Calculated properties

Task: estimate the r2SCAN result for ZrF₃ [P4/ncc, tetragonal].
Answer: formation energy -3.72 eV per atom
As measured, ZrF3 (phase not stated) has a formation enthalpy of -1442 kJ/mol, or -3.736 eV/atom.

Q: What does PET-MAD, anharmonic (SCPH) (on a structure that the potential relaxed and DFT didn't) give for CsAgI₂ [I4̄m2, tetragonal] (temperature: 300)?
A: The lowest static frequency in the superlattice at 300 K by SCPH in a learned potential is 14 cm⁻¹, the static frequency of the softest mode that doubles the cell at 300 K by SCPH in a learned potential is 21 cm⁻¹, the static frequency of the lowest optical mode at Γ, if it's polar, at 300 K by SCPH in a learned potential is 35 cm⁻¹, the anharmonicity σ at 300 K by SCPH in a learned potential is 0.43, the vibrational free energy at 300 K by SCPH in a learned potential is -103.0 meV per atom and the temperature from which it is stable by SCPH in a learned potential is 0.0 K.

Q: What does r2SCAN give for Nb₅Sb₄ [I4/m, tetragonal]?
A: The share of sunlight that a flat surface absorbs is 46 %, the plasmonic quality −ε1/ε2 at 633 nm is 0.00, the reflectance at 633 nm is 50 % and the transmittance of daylight through a film 10 nm thick is 25 %.

Task: estimate the r2SCAN result for CaSbO2I [I4mm].
Answer: magnetic moment 0.00 μB per atom

Task: estimate the r²SCAN, of the electrons alone, at long wavelengths result for SrAl₂O(BO₃)₂ [R32, rhombohedral].
Answer: refractive index 1.539 and birefringence 0.068

Q: What does r2SCAN give for Na₂TiO₃ [C2/m, monoclinic]?
A: The formation energy is -2.65 eV per atom.
Experiment gives Na2TiO3 (cubic, Fm-3m) a formation enthalpy of -1552.7 kJ/mol (298 K).

Task: estimate the r2SCAN result for LiPbF3 [P4mm].
Answer: magnetic moment 0.00 μB per atom

Task: estimate the phonons alone in r²SCAN, at 300 K result for TiZnAl₂ [P4/mmm, tetragonal].
Answer: mean free path of electrons at 300 K in r2SCAN 22.0 nm

Task: estimate the PBEsol, from the optical spectrum result for KPtSi [Pnma, orthorhombic] (wavelength: 633, thickness: 10).
Answer: plasma energy of the free electrons 3.12 eV

Q: What does r²SCAN+rVV10 give for TaOI₂ [Pmmn, orthorhombic]?
A: The volume is 26.9 Å³ per atom.
As measured, TaOI2 (C2/m) has a volume of 26.61 Å³/atom (293 K, diffraction).

Task: estimate the r2SCAN result for Tl2BiF7 [Cm].
Answer: magnetic moment 0.00 μB per atom

Task: estimate the r2SCAN result for K₂TaNbO₆ [Pm, monoclinic].
Answer: electronic permittivity 4.90, lowest optical vibration at Γ 89 cm⁻¹, highest vibration at Γ, with the longitudinal shift 882 cm⁻¹, lowest polar vibration 89 cm⁻¹ and static birefringence 2.45

Task: estimate the r2SCAN result for Cs₄HgTeF₄ [P3m1, trigonal].
Answer: density 5.28 g/cm³, energy above competing phases 33 meV/atom and cohesive energy 3.18 eV/atom

Task: estimate the r²SCAN+rVV10 result for Cs₂NbOBr₅ [I4mm, tetragonal].
Answer: magnetic moment 0.00 μB per atom

Task: estimate the HSE06 result for KBiTi₂O₆ [I4mm, tetragonal].
Answer: calculated band gap 4.08 eV
Experimentally, K0.5Bi0.5TiO3 (alloy, P4mm) has an optical gap of 3.01 eV (ceramic, direct, (αhν)^2 plot, UV-visible Tauc plot).

Task: estimate the r²SCAN+rVV10 result for shannonite Pb₂O(CO₃).
Answer: volume 15.1 Å³ per atom
In the lab, Pb2O(CO3) (P212121) shows a volume of 15.43 Å³/atom (diffraction).

Q: What does r2SCAN give for SiB₆ [R3̄m, rhombohedral]?
A: The largest atomic moment is 0.09 μB, the magnetisation is 0.10 T and the size of the spin polarisation at Fermi level is 19 %.

Q: What does PBEsol give for LaCuAl₃ [I4mm, tetragonal]?
A: The resistivity at 300 K of a square wire 8 nm wide is 39.9 μΩ cm.

Q: What does DD-r²SCANH with spin-orbit coupling give for β-SnF₂ [P2₁2₁2₁, orthorhombic]?
A: The excess of the least direct gap over the band gap by DD-r2SCANH is 0.68 eV.

Task: estimate the PBEsol result for La₃CuAl₃Ge₂ [P6̄2m, hexagonal].
Answer: magnetic moment 0.00 μB per atom

Task: estimate the r²SCAN with spin-orbit coupling result for Pd3Bi5Sb [P31m].
Answer: mean spin splitting at the Fermi level in r2SCAN 133 meV

Q: What does r²SCAN+rVV10 give for Ca₂Mn₂AuP₃ [P3m1, trigonal]?
A: The density is 5.00 g/cm³, the cohesive energy is 4.19 eV/atom and the states at Fermi level is 0.159 per eV per atom.

Q: What does PBEsol give for RbCl [F-43m]?
A: The formation energy is -1.88 eV per atom.
In the lab, RbCl (Fm-3m) shows a formation enthalpy of -435.4 kJ/mol (298 K).

Task: estimate the r2SCAN result for LiRuIn₂ [Fm3̄m, cubic].
Answer: volume 16.9 Å³ per atom
When LiRuIn2 (Fm-3m) is measured, the volume is 16.69 Å³/atom (diffraction).